Computed values

DFT-PBE run on SrCu2O2 [#141] finished: electron effective mass m* = 1.25 m_0
DFT-PBEsol run on Cu2CsI3 [#63], +2.25% biaxial strain in the (010) plane, other dimensions held finished: hole effective mass (harmonic mean over directions) = 1.217 m_0, ΔE vs. the undeformed cell = 3.933 meV per atom, mean biaxial stress (tension positive) = 0.813 GPa
DFT-PBEsol run on rhombohedral AlBiO3 finished: crystal density = 8.595 g/cm3, mean NN distance = 1.977 angstrom, lattice parameter a = 5.360 angstrom, c = 13.23 angstrom, mean distance d_avg of the 6 nearest atoms from the Al site = 1.921 angstrom [experimental value: density 8.201 g/cm³ (perovskite, from unit-cell volume), a = 5.375, c = 13.391 Å (powder)]
DFT-PBEsol run on Hf3Si3N8 [R3] finished: electron effective mass m* = 0.98 m_0
DFT-PBE run on B2 AlSc, +3% biaxial strain in the (111) plane finished: N(E) within ~0.2 eV of EF = 0.480 states/eV per atom, avg. Fermi velocity vF = 4.502 10⁵ m/s, ΔE vs. the undeformed cell = 20.61 meV per atom, mean biaxial stress (tension positive) = 5.437 GPa
PET-MAD-S 1.6 (machine-learned potential) run on rock-salt titanium(III) nitride [#225], +2% biaxial strain in the (001) plane finished: volume per atom = 10 Å^3/atom [experimental value: unstrained TiN (Fm-3m): volume 9.51 Å³/atom (diffraction)]
GLLB-SC run on GeSiN2O [Cm], -1.5% uniaxial strain along [100] finished: electron effective mass m* = 0.46 m_0
DFT-PBE run on La2FeAlO6 [P4/mmm] (remark: doubtful) finished: volume per atom = 11 Å^3/atom
PET-OMat-S (machine-learned potential) run on PbGe4SiN8 [C2/m] finished: lowest Γ-point phonon frequency excluding acoustic modes (imaginary reported as negative) = 91.35 cm⁻¹
vdW-DF-C09 run on CaCdZnS3 [P3m1], -1% biaxial strain in the (0001) plane finished: calculated energy band gap = 1.6 eV
LAK run on Pd3Rb2S4 [#70] finished: electron effective mass m* = 1.04 m_0
DFT-PBE run on WTaN2 [#174] finished: N(E) within ~0.4 eV of EF = 0.472 states/eV per atom
MACE-MPA-0 (machine-learned potential) run on TaSbO5 [#10] (remark: doubtful; without LO-TO splitting) finished: highest optical phonon frequency at Γ = 889 cm⁻¹
PBE+D3(BJ) run on ordered AlP0.4As0.6 [#160], +0.5% biaxial strain in the (0001) plane finished: electron effective mass m* = 0.35 m_0
MACE-MPA-0 (machine-learned potential) run on GaAlN2 [P3m1], -0.5% uniaxial strain along [1-100] finished: volume per atom = 11 Å^3/atom
TPSS run on Pb5C4Ge [#44] (remark: doubtful: it includes the strain energy of another functional's geometry) finished: heat of formation = 1.3 eV atom⁻¹
DFT-PBE run on RuSi2 [#225], on the lattice of CoSi2 finished: N(E) within ~0.2 eV of EF = 0.606 states/eV per atom, avg. Fermi velocity vF = 6.368 10⁵ m/s, C11 = 316.1 GPa, C12 = 357.2 GPa, C44 = -40.35 GPa
PBE0 run on ordered Ge0.625Si0.375 [#156] finished: calculated energy band gap = 1.5 eV
PET-OMAD-S (machine-learned potential) run on Li3AsTe4 [#121] finished: heat of formation = -0.4 eV atom⁻¹
DFT-PBE run on Ni2Pt2GeSi3 [#6], -0.8% biaxial strain in the (100) plane finished: volume per atom = 14 Å^3/atom
DFT-PBEsol run on iron platinum (FePt) [#166], spins alternating (10-11) planes finished: net magnetic moment μ = 0.0 μ_B/atom [experimental value: FePt (P4/mmm): saturation moment per atom 1.7 μB (magnetization)]
DFT-PBE run on Al2NP [P3m1] finished: heat of formation = -0.7 eV atom⁻¹
DFT-PBE run on HfGeSi4N8 [#160] finished: calculated direct gap Eg,dir = 1.622 eV
DFT-PBEsol run on Sn2Hf2TeS3Se4, 2D slab (remark: doubtful: the gap is so narrow that the bands may be crossed or inverted) finished: calculated direct gap Eg,dir = 0.158 eV